DFT results

- 2H-S<sub>2</sub>Sn in P-3m1, gap: HSE06: MPB, on r²SCAN with the gap of HSE06 lower wavelength bound of a waveguide's anomalous-dispersion regime 662 nm
- gamma-BrCu in F-43m, (110) slab: r²SCAN γ<sub>surf</sub> 0.09 J m-2
- tantalum molybdenum selenide TaMoSe<sub>4</sub> in P-6m2: r²SCAN energy width ΔE of the transparent range above the lowest plasmon resonance 0.18 eV, energy width of the hyperbolic regime 0.25 eV, C* (CIE L*C*h) 6, L* colour parameter 68, a* value -5, CIELAB yellow-blue coordinate b* -3
- YSc2O4 in Pm, (100) surface: r²SCAN γ<sub>surf</sub> 1.26 J m-2
- rock salt BiGd: r²SCAN modulus of rigidity 34 GPa, Young's modulus E 86 GPa
- Sr2PtGa in R3m: optB86b-vdW total magnetic moment per atom 0.00 μ_B/atom
- Y<sub>3</sub>NiSn<sub>2</sub> intermetallic in Pnma: r²SCAN+rVV10 (remark: the magnetic order is undecided) site magnetic moment (max.) 0.09 μ_B, spontaneous magnetization 0.06 T, absolute spin polarisation at the Fermi level 4 %
- YPdGa intermetallic in Pnma: GGA-PBEsol total magnetic moment per atom 0.00 μ_B/atom
- C<sub>2</sub>Nb<sub>4</sub>Si in Cmcm: isotropic Eliashberg theory in r²SCAN superconducting critical temperature T<sub>c</sub> from the isotropic Eliashberg equations 0.6 K
- strontium lanthanum oxide SrLa<sub>2</sub>O<sub>4</sub> in Fd-3m, temperature: 900, bands: hse06, doping: 21: Boltzmann transport at a constant relaxation time (r²SCAN's bands fitted to HSE06's, with spin-orbit coupling) thermopower at 900 K for electron doping of 10²¹ cm⁻³ within the constant scattering time approximation -112 uV/K, electron conductivity effective mass at n = 10²¹ cm⁻³ and 900 K 0.80 m_0, n-type Fermi surface complexity factor N<sub>v</sub>*K* (10²¹ cm⁻³, 900 K) 2.2, doping-optimized n-type power factor at 900 K for a 10 fs scattering time 43.7 μW/(cm K²), doping-optimised n-type power factor along the most favourable axis at 900 K for a 10 fs scattering time 43.7 μW/(cm K²), best-to-worst-axis S²σ ratio at 900 K, at the electron concentration that maximises the best-axis S²σ 1.0
- Cs2TlRuF6 in Fm-3m: r²SCAN TD-DFT optical penetration depth δ<sub>p</sub> at λ = 30.4 nm 21.0 nm, TD-DFT optical penetration depth δ<sub>p</sub> at λ = 58.4 nm 10.3 nm, TD-DFT reflectivity R at λ = 30.4 nm 0.58 %, TD-DFT reflectivity R at λ = 58.4 nm 6.05 %
- barium palladium sulfide BaPdS<sub>2</sub> in Cmcm, wavelength: 430, thickness: 400, diameter: 20, bias: 0.8, gap: G0W0, bands: semilocal: G0W0 from r²SCAN, with r²SCAN's spin-orbit correction theoretical band gap energy E<sub>g</sub> of the photodiode material 1.17 eV
- BBaCuLaO<sub>5</sub> in P4bm: r²SCAN theoretical minimum direct energy gap 1.24 eV
- LaGd2CuO6 in P-1: r²SCAN+U compression modulus 115 GPa
- LaMnPN in P4/nmm: r²SCAN mass density 6.62 g/cc, energy relative to competing phases 20 meV per atom, cohesive energy (E<sub>coh</sub>) 5.07 eV/atom, total DOS at the Fermi energy 0.12 per eV per atom
- Sn4Fe6ErGe2 in P6/mmm, no. 191: r²SCAN V/N 16.4 A^3/atom
- pyrochlore Ce<sub>2</sub>O<sub>7</sub>Zr<sub>2</sub>, (211) slab: r²SCAN work function 3.47 eV
- holmium tin nitride Ho<sub>3</sub>SnN in Pm-3m: r²SCAN energy width ΔE of the transparent range above the lowest plasmon resonance 0.00 eV, energy width of the hyperbolic regime 0.00 eV, C* (CIE L*C*h) 16, L* colour parameter 66, a* value 15, CIELAB yellow-blue coordinate b* -5
- Co2FeGa in Fm-3m: phonons alone in PBEsol, with the spins held in order, at 300 K phonon-limited electron MFP at 300 K 22.1 nm, phonon contribution to the electrical resistivity at 300 K 6.09 μΩ·cm [lab value: resistivity 20 μΩ cm (polycrystal, 295 K, DC four-terminal)]
- tantalum cobalt carbide Ta<sub>4</sub>CoC<sub>2</sub> in Cmcm: revTPSS mass density 14.73 g/cc, total DOS at the Fermi energy 0.61 per eV per atom
- Ba<sub>3</sub>S<sub>7</sub>Sb<sub>2</sub> in C2/c: r²SCAN+rVV10 V/N 28.9 A^3/atom
- sodium antimonide NaSb in P2<sub>1</sub>/c: HSE ΔE<sub>f</sub> -0.40 eV/atom [lab value: formation enthalpy -66.2 kJ/mol]
- AgAl3As2Te2 in P-4m2: DD-RSH-CAM with spin-orbit coupling theoretical band gap E<sub>g</sub> 1.70 eV
- beryllium phosphide BeP<sub>2</sub> in I4<sub>1</sub>/amd, (101) slab: r²SCAN+rVV10 γ<sub>surf</sub> 1.28 J m-2
- MgSc2Te4 in Fd-3m: r²SCAN+rVV10 modulus of rigidity 16 GPa, Young's modulus E 44 GPa
- GdFeO3-type O<sub>3</sub>VY, bands: r2scan, kelvin: 600: r²SCAN+DMFT on the frontier bands at 600 K, paramagnetic PM-phase bandgap E<sub>g</sub> with the frontier bands treated in DMFT 1.7 eV, long-time local moment m<sub>z</sub> (frontier-band DMFT, PM phase) 2 μ_B [lab value: O3VY (orthorhombic distorted perovskite, Pnma): band gap 1.6 eV (single crystal, spectroscopic ellipsometry)]
- yttrium iridium oxide Y<sub>6</sub>IrO<sub>12</sub> in R-3: r²SCAN phonon mean free path at which the normalized cumulative κ<sub>L</sub> reaches 0.5 (BTE with r2SCAN, T = 300 K) 45.7 nm, relative weight of four-phonon processes in the scattering of heat-conducting phonons at 300 K (r2SCAN Boltzmann transport) 6.8 %
- Mn5Ge in Cmmm: r²SCAN theoretical band gap E<sub>g</sub> 0.00 eV
- MnSn<sub>4</sub> intermetallic in I4/mmm: r²SCAN+rVV10, from the optical spectrum conduction-electron plasma energy 6.47 eV
- double perovskite AlCa<sub>2</sub>O<sub>6</sub>Ta: r²SCAN lattice contribution to the thermal conductivity at 300 K, maximized over direction (Boltzmann equation, r2SCAN functional) 6.86 W/(m·K)
- scandium tin antimonide Sc<sub>2</sub>SnSb in Cmcm: r²SCAN V/N 24.7 A^3/atom
- barium lutetium oxide Ba<sub>3</sub>Lu<sub>4</sub>O<sub>9</sub> in R3: derived from HSE06, and from the Bethe-Salpeter equation (on r²SCAN's bands, from G0W0's gap), with any spin-orbit correction first bright exciton energy with spin-orbit correction 5.09 eV